* Ga₂Mn₃Lu₃Si (P6̄2m): DFT-r2SCAN volume per atom 19 Å³ per atom; vs measured: volume 18.78 Å³/atom (diffraction)